Simulation summary

Pb2SnO6 in P-31m by HSE → calculated smallest valence-to-conduction band separation at the same k-point 2.02 eV
ruthenium (0001) with an overlayer of copper (strain −1%, temperature 70 °C, pressure 10 Pa) by VASP (RPBE) → energy of the most favorable exchange with the second layer 1.31 eV, O + H barrier height 1.02 eV, log10(cleaning time/s) 4.02
β-yttrium disilicate by GW (G0W0 from r2SCAN) → calculated energy gap 7.6 eV
YAl2Ge2 in P-3m1 by GGA-PBE → atomic volume 21 Å³/atom [experimental value: volume 20.52 Å³/atom (diffraction)]
F–Si–Si–CN surface dimer under +1% strain by Quantum ESPRESSO (PBE, equivalent core) → 2p core-level shift (CLS) of the right-hand silicon atom 0.48 eV
RbAu (rubidium auride) in Fm-3m by r²SCAN → formation energy -0.2 eV/atom
cristobalite-type BAsO4 in I-4 by r2SCAN+rVV10 → formation energy -1.9 eV/atom
Si: the Si(001) surface with 1 N, 1 O and 1 Si added, structure 10b2c8 by r²SCAN → E_rel (start = 0) 0.13 eV
CaGa2O4 (calcium gallate) in Cmcm by r²SCAN → formation energy -2.4 eV/atom
CdSb2O4 in Pbcn by r2SCAN+D4 → formation energy with respect to competing phases 43 meV/atom
PmPdAs in P63/mmc by r²SCAN → formation energy -1.3 eV/atom
SnEt2(NMe2)2, 200 °C by B3LYP-D3(BJ) → E_saddle (oxide) -0.72 eV, ΔE_rxn on oxide -0.79 eV
Nb2Sn5 in F222 by r2SCAN+rVV10 → total magnetic moment per atom 0.0 μB per atom
Hf3Mo2C4(31-2) slab in C2/m by r²SCAN → nitrogen adsorption energy E_ads using this trial's XC functional -1.84 eV
WSe2, doped with 10^20.7 cm⁻³ Ta, grown at 1100 °C with anion share 0.7 by VASP (PBEsol) → log10 p (cm^-3) 20.70, log10 of the solubility limit in cm⁻³ 21.18, solute supersaturation Δμ -0.346 eV
La2NiCu in Fm-3m by r²SCAN → volumetric mass density 7.18 g cm⁻³, formation energy with respect to competing phases 82 meV/atom, cohesive energy Ec 4.24 eV/atom, DOS(EF) 0.88 per eV per atom